Computed values

Calculations on a niobium dopant on a tantalum site in TaMoN (P4/nmm) (1 in 8) with PBEsol yield a mean density of states in a window of roughly ±0.4 eV centred on EF of 0.287 states/eV per atom.
With PET-OMat-S (machine-learned potential), we obtain for BaSr3Zn2 (C2/m) a mean atomic volume of 41.9 Å3/atom.
Calculations on CuMnGaS3 (P1) with PBEsol+DMFT yield a largest persistent d-electron local moment in the paramagnet of 4.723 μ_B and a largest instantaneous d-shell magnetic moment of 4.753 μ_B.
Calculations on Ti2Te (I4/mmm) with r2SCAN+SOC (remark: doubtful: it includes the strain energy of another functional's geometry) yield an E_f of -0.46 eV per atom.
With LDA, we obtain for an indium dopant on a cadmium site (site 1 of 3) in Cd5S3Se2 (C2) (1 in 15) (remark: doubtful: it includes the strain energy of another functional's geometry) a substitutional energy of 0.71 eV.
With LDA, we obtain for KAg3ZrS4 (P-43m) a mean atomic volume of 24.9 Å3/atom.
With r2SCAN, we obtain for Na2BiInSe4 (P2/m) an E_f of -0.92 eV per atom.
Calculations on the (010) facet of CaMg5Ga2 (Immm) (12.6 Å film) with BEEF-vdW (remark: doubtful) yield a mean density of states in a window of roughly ±0.2 eV centred on EF of 0.430 states/eV per atom.
Calculations on In2Te2S3 (C2/m) with PET-MAD-S 1.6+D3(BJ) (machine-learned potential) yield an E_f of -0.41 eV per atom.
Experiment gives K2HN3C3O3 (Cmcm) an optical gap of 4.94 eV (UV absorption cut-off edge). With PBE0, we obtain for K2HN3C3O3 (Cmcm) a calculated maximum gap around the Fermi energy of 6.731 eV and a calculated E_LUMO − E_HOMO of 6.731 eV.
Calculations on a neutral titanium vacancy in Ti3IrRhIn3 (P-6) (24-atom cell, from the pure elements) with LDA (remark: doubtful: it includes the strain energy of another functional's geometry) yield a formation energy E_f of 2.76 eV.
With r2SCAN, we obtain for the (001) facet of Rh2Zn (I4/mmm) (16.4 Å film) an average nearest-neighbor distance ⟨dNN⟩ of 2.630 Å, a vertical distance between the film's topmost and bottommost nuclei of 14.49 Å and a closest atom–atom distance of 2.601 Å.
With MACE-MPA-0 (machine-learned potential), we obtain for a neutral barium vacancy in BaPdBiSb (P2_1/m) (32-atom cell, from the pure elements) a formation energy E_f of 3.17 eV.
Calculations on the (010) facet of Y6BSe3S2 (C2/m) (17.6 Å film) with PBEsol yield a surface energy per unit area of 1.00 J/m^2.
With PBEsol, we obtain for the (100) facet of CuHgSI (Pna2_1) (10.6 Å film) a surface energy per unit area of 0.17 J/m^2.
With r2SCAN, we obtain for a magnesium dopant on a calcium site in calcium tungstate (CaWO4) (C2/c) (1 in 4) a substitutional energy of 2.29 eV.